Cd4SnGeO8 (C2/m) by MACE-MPA-0 (machine-learned potential) => formation energy -1.4 eV/atom
half-Heusler PtHfGe, [001] axis strained by +3.6%, remaining dimensions unchanged by DFT (PBEsol) => lowest optical phonon at the zone centre (negative if imaginary) 154.3 cm⁻¹
Ni3In (P63/mmc) by PET-OMat-S (machine-learned potential) => volume 13 Å³/atom
AlZnMgCa (F-43m), under an applied pressure of 6 GPa by DFT (LDA) => calculated band gap 0.0 eV
InSc2YN (P4/mmm), uniaxial strain ε = +0.75% along [110] by PET-OMAD-S (machine-learned potential) => energy relative to the unstrained cell 0.659 meV/atom, uniaxial stress, positive in tension 1.525 GPa
SnMg4Se2Te3 (R3m), under biaxial strain of +2% in the (0001) plane, other dimensions fixed by DFT (r2SCAN) => energy relative to the unstrained cell 7.536 meV/atom, mean in-plane stress, positive in tension 2.296 GPa
ZrNi2Ag3 (P6/mmm) by r2SCAN+rVV10 => volume 16 Å³/atom
ordered Rb0.25K0.75CuO (Imm2) by r2SCAN+D4 => electron effective mass 1.05 m_e
YZrAl6 (P-6m2) by DFT (PBEsol) => lowest optical phonon at the zone centre (negative if imaginary) 127.5 cm⁻¹, resistivity from phonons at 300 K (in the basal plane) 143.7 μΩ cm, resistivity from phonons at 300 K (along c) 35.38 μΩ cm, electron-phonon coupling constant λ 0.271, electrons' mean free path at 300 K 11.53 nm
AlGaNiZn (P4mm) by hybrid DFT (HSE06) => volume 14 Å³/atom
CuRhRuNb (Pmmm) by DFT (r2SCAN) => lowest optical phonon at the zone centre (negative if imaginary) 134.2 cm⁻¹, electron-phonon coupling constant λ 0.432, electrons' mean free path at 300 K 4.188 nm
palladium monogermanide (P2_13), lattice fixed to that of NiGe by DFT (r2SCAN) (remark: doubtful: the average over energy may be far from the value at the Fermi level itself, and can even change the other way) => density of states within about 0.2 eV of the Fermi level 0.227 states/eV per atom
LaCa2S3 (P-3m1) by LDA (VWN) => density of states within about 0.2 eV of the Fermi level 0.289 states/eV per atom
TaAg2Cu3 (P4mm) by WC => density of states within about 0.2 eV of the Fermi level 0.501 states/eV per atom
Sn3CdPb2Se6 (C2/m), lattice fixed to that of Pb2CdSn3S6 by DFT (LDA) => calculated band gap 0.0 eV
double perovskite TaScBa2O6 by OFR2 => formation energy -3.3 eV/atom
TiP-type zirconium monoarsenide by DFT (PBEsol) => calculated band gap 0.0 eV [lab value: band gap 0 eV (metallic, no gap)]
MoVTe4 (P-6m2), -4.5% uniaxial strain along [1-100] by r2SCAN+rVV10 => lattice constant a 3.468 Å, lattice constant c 14.17 Å, density 7.180 g/cm³, mean distance to the nearest neighbour 2.677 Å, shortest distance from Te to its first shell of neighbours 2.662 Å, longest distance from Te to its first shell of neighbours 2.730 Å
davemaoite (calcium metasilicate) (Pm-3m), +1.5% equibiaxial strain in (110) by DFT (LDA) (remark: without LO-TO splitting) => highest zone-center phonon 754 cm-1
Na2MgZnSb2 (P-4m2) by hybrid DFT (HSE06) => volume 26 Å³/atom
zinc-blende CdTe (F-43m), +2% biaxial strain in the (110) plane, other dimensions held by DD-RSH-CAM => calculated smallest direct gap 1.516 eV [lab value: unstrained CdTe (F-43m): band gap 1.56 eV (0 K)]
Si5C3Ge2 (I-4m2), -0.8% biaxial strain in the (001) plane by hybrid DFT (HSE06) (remark: doubtful) => energy relative to the unstrained cell 1.001 meV/atom
IrRbS2 (R-3m) by DFT (LDA) => electron effective mass 0.35 m_e
ZrIn2F6 (C2/m), uniaxial strain ε = -1% along [100] by PET-MAD-S 1.6 (machine-learned potential) => energy relative to the unstrained cell 0.234 meV/atom, uniaxial stress, positive in tension -0.369 GPa
černýite (copper cadmium tin sulfide), uniaxial strain ε = +3.6% along [100] by hybrid DFT (HSE06) => volume 22 Å³/atom
orthorhombic copper germanide by DFT (r2SCAN) => lattice constant a 4.177 Å, lattice constant b 5.243 Å, lattice constant c 4.522 Å, density 8.830 g/cm³, mean distance to the nearest neighbour 2.569 Å, shortest distance from Cu to its first shell of neighbours 2.561 Å [lab value: a = 4.2 Å (on the paper's own axes)]
MoN (P63/mmc), +2.4% biaxial strain in the (11-20) plane by hybrid DFT (HSE06) => density of states within about 0.2 eV of the Fermi level 0.297 states/eV per atom, energy relative to the unstrained cell 29.18 meV/atom, mean in-plane stress, positive in tension 18.90 GPa
platinum dioxide (R-3m) by optPBE-vdW (remark: without LO-TO splitting) => highest zone-center phonon 547 cm-1 [lab value: PtO2 (α, P-3m1): highest zone-centre phonon 560 cm⁻¹ (Eg, highest of Raman-active modes only, Raman scattering)]
Li2Ba2ZrSe4S (Cm) by optB88-vdW => calculated band gap 0.7 eV
Ir2MoMg (P4/mmm) by PET-OMAD-S (machine-learned potential) => bulk modulus 205 GPa
AlCuNiZr (P6_3mc) by DFT (r2SCAN) => volume 15 Å³/atom
ordered HfGa0.5Al1.5 (R-3m) by PET-MAD-S 1.6 (machine-learned potential) => volume 17 Å³/atom